crystal & symmetry & system & functional & remark & result & expt. \\
\hline
triclinic ordered In$_{0.125}$Ga$_{0.75}$Al$_{0.125}$Sb & No. 1 & neutral missing antimony atom ($\mathrm{V_{Sb}}$) (site 3 of 8), pure-element reservoirs, 32-atom supercell & LDA & doubtful: it includes the strain energy of another functional's geometry & defect formation energy 3.04 eV & - \\
trigonal ordered Hf$_{0.75}$Ti$_{0.25}$SSe & No. 164 & neutral missing selenium atom ($\mathrm{V_{Se}}$) (next to 3 Ti), supercell of 36 atoms & rVV10 & - & N(E) within ~0.4 eV of E$_F$ 0.340 states/eV per atom & - \\
hexagonal Y$_5$Ge$_3$ & No. 193 & chromium dopant on a germanium site ($\mathrm{Cr_{Ge}}$), substituted fraction x = 1/12 & HSE12s & - & N(E) within ~0.4 eV of E$_F$ 0.503 states/eV per atom; spin polarization around the Fermi energy -7.28 %; largest on-site spin moment 4.414 μB & - \\
tetragonal MnAu$_7$ & No. 139 & neutral manganese interstitial ($\mathrm{Mn_{i}}$), gold-rich, 32 atoms/cell & HSE06 & doubtful: it includes the strain energy of another functional's geometry & defect formation energy 3.96 eV & - \\
orthorhombic ZrCoZn$_4$ & No. 51 & - & PBEsol & - & formation energy per atom -0.21 eV per atom & - \\
tetragonal Ti$_5$GeSb$_2$ & No. 140 & - & PBEsol & - & elastic modulus C$_{33}$ 225.8 GPa; elastic modulus C$_{44}$ 49.48 GPa; polycrystalline Poisson's ratio ν (Hill average) 0.281; polycrystalline longitudinal elastic wave velocity v$_l$ 5.761 km s⁻¹; transverse sound velocity v$_t$ of the polycrystalline aggregate 3.181 km s⁻¹; θ$_D$ from the mean sound velocity 409.7 K & - \\
Hf2TiN3 & P21/m & C substituting for N (next to 5 Hf and 1 Ti), 1 in 12 & HSE06 & doubtful: it includes the strain energy of another functional's geometry & energy of substitution 1.13 eV & - \\
rhombohedral MgMn$_2$F$_6$ & No. 148 & (10-11) face, d$_{slab}$ = 9.2 Å & PBEsol & - & ionization potential 5.51 eV & - \\
tetragonal SrCuSeF & No. 129 & antimony dopant on a selenium site ($\mathrm{Sb_{Se}}$), substituted fraction x = 1/8 & DD-r2SCANH & - & calculated largest spacing between adjacent energy levels near the Fermi level 1.840 eV; calculated energy gap between occupied and unoccupied states 0.000 eV; largest on-site spin moment 0.186 μB & SrCuSeF (P4/nmm): optical gap = 2.8 eV (at an unstated temperature, by optical transmission, on a film) \\
D023 MgAg$_3$ & - & (100) face, d$_{slab}$ = 8.1 Å & HSE06 & - & N(E) within ~0.2 eV of E$_F$ 0.233 states/eV per atom & - \\
CrAl12 & Im-3 & (001) surface, 11.2 Å film & WC & doubtful: it includes the strain energy of another functional's geometry & surface energy γ 1.31 J m-2 & - \\
orthorhombic ScNiAlO$_4$ & No. 74 & neutral antisite scandium on the nickel sublattice ($\mathrm{Sc_{Ni}}$), supercell of 28 atoms & r2SCAN & not the ground state & total spin magnetic moment of the cell 5 μB; largest on-site spin moment 1.627 μB & - \\
CoMg4 & Pm-3m & - & LAK & - & N(E) within ~0.4 eV of E$_F$ 0.526 states/eV per atom & - \\
tetragonal Ti$_8$Al & No. 139 & - & r2SCAN & - & formation energy per atom -0.09 eV per atom & - \\
orthorhombic CuRhSiS$_4$ & No. 74 & lead dopant on a rhodium site ($\mathrm{Pb_{Rh}}$), substituted fraction x = 1/4 & r2SCAN+rVV10 & - & energy of substitution 2.88 eV & - \\
Ba2Sr3SnS6 & C2 & - & HSE06 & - & formation energy per atom -1.95 eV per atom & - \\